{"formula": "NdMo2SiN", "sg": "Cmcm", "xc": "DFT (PBE)", "remark": "4f moments left out", "magnetization M [μB/atom]": 0.00}
{"formula": "Zr₅Ti₂Mo₉Si₂", "sg": "P3m1", "xc": "DFT (PBE)", "magnetization M [μB/atom]": 0.00}
{"formula": "BaAlH₅", "sg": "Pna2₁", "xc": "r2SCAN meta-GGA", "magnetization M [μB/atom]": 0.00}
{"formula": "CeCdF₆", "sg": "Pmn2₁", "xc": "r2SCAN meta-GGA", "magnetization M [μB/atom]": 0.00}
{"formula": "Ba₂SrInO", "sg": "P4/mmm", "xc": "DFT (PBEsol)", "magnetization M [μB/atom]": 0.00}
{"formula": "Na₂Mn₃F₁₂", "sg": "R3", "xc": "r2SCAN+U", "remark": "the magnetic order is undecided", "magnetization M [μB/atom]": 0.29}
{"formula": "FrAgAt2", "sg": "P4/nmm", "xc": "r2SCAN+rVV10", "magnetization M [μB/atom]": 0.00}
{"formula": "MnVO₃", "sg": "P-1", "xc": "r2SCAN+U", "magnetization M [μB/atom]": 0.00}
{"formula": "CsK2Au3Bi2", "sg": "R-3m", "xc": "r2SCAN+rVV10", "magnetization M [μB/atom]": 0.00}
{"formula": "YFe2Co3", "sg": "P6/mmm", "xc": "DFT (PBE)", "magnetization M [μB/atom]": 1.50}
{"formula": "hexagonal zirconium(II) oxide", "xc": "DFT (PBE)", "magnetization M [μB/atom]": 0.00}
{"formula": "CdScCrO4", "sg": "P-4m2", "xc": "r2SCAN meta-GGA", "magnetization M [μB/atom]": 0.00}
{"formula": "LaHBr2", "sg": "P63/mmc", "xc": "rev-vdW-DF2", "magnetization M [μB/atom]": 0.00}
{"formula": "Re2SiC", "sg": "P63/mmc", "xc": "r2SCAN meta-GGA", "magnetization M [μB/atom]": 0.00}
{"formula": "Na₆Fe₄O₉", "sg": "C2", "xc": "r2SCAN meta-GGA", "magnetization M [μB/atom]": 0.00}
{"formula": "bismuth selenide iodide (BiSeI)", "sg": "P3m1", "xc": "r2SCAN meta-GGA", "magnetization M [μB/atom]": 0.00}
{"formula": "V₄CP₃", "sg": "P6₃/mmc", "xc": "r2SCAN meta-GGA", "magnetization M [μB/atom]": 0.00}
{"formula": "tetrachlorogermane (GeCl₄)", "sg": "I-43m", "xc": "r2SCAN+D4", "magnetization M [μB/atom]": 0.00}
{"formula": "GdBrCl", "sg": "P-3m1", "xc": "r2SCAN+rVV10", "magnetization M [μB/atom]": 2.67}
{"formula": "CaLa₂GeO₆", "sg": "P2₁/c", "xc": "DFT (PBE)", "magnetization M [μB/atom]": 0.00}
{"formula": "CsPb₂", "sg": "P6₃/mmc", "xc": "r2SCAN meta-GGA", "magnetization M [μB/atom]": 0.00}
{"formula": "LiBaTaO4", "sg": "P4/nmm", "xc": "r2SCAN meta-GGA", "magnetization M [μB/atom]": 0.00}
{"formula": "Fe3RhO6", "sg": "R3", "xc": "r2SCAN meta-GGA", "magnetization M [μB/atom]": 0.50}
{"formula": "BaAu₂Se₂", "sg": "Fmmm", "xc": "r2SCAN+rVV10", "magnetization M [μB/atom]": 0.00}
{"formula": "VMnSi₄", "sg": "Cmmm", "xc": "r2SCAN meta-GGA", "magnetization M [μB/atom]": 0.00}
{"formula": "NaCrSe₂", "sg": "Fd-3m", "lab value": "NaCrSe2 (R-3m): saturation moment per atom 0.75 μB (single crystal, in a saturating field, 2 K, SQUID magnetometry)", "xc": "r2SCAN meta-GGA", "magnetization M [μB/atom]": 0.75}
{"formula": "BaMgS₂", "sg": "R-3m", "xc": "r2SCAN+rVV10", "magnetization M [μB/atom]": 0.00}
{"formula": "MnRh2TiTe2", "sg": "I-42d", "xc": "r2SCAN meta-GGA", "magnetization M [μB/atom]": 0.00}
{"formula": "bismuth sesquioxide (Bi₂O₃)", "sg": "P-3m1", "xc": "r2SCAN meta-GGA", "magnetization M [μB/atom]": 0.00}
{"formula": "CoMo2N3", "sg": "P-31m", "xc": "r2SCAN meta-GGA", "magnetization M [μB/atom]": 0.00}
{"formula": "CsC₆(N₃)", "sg": "Cmcm", "xc": "r2SCAN+rVV10", "magnetization M [μB/atom]": 0.00}
{"formula": "SrCrF₆", "sg": "C2/m", "xc": "r2SCAN+U", "remark": "the magnetic order is undecided", "magnetization M [μB/atom]": 0.25}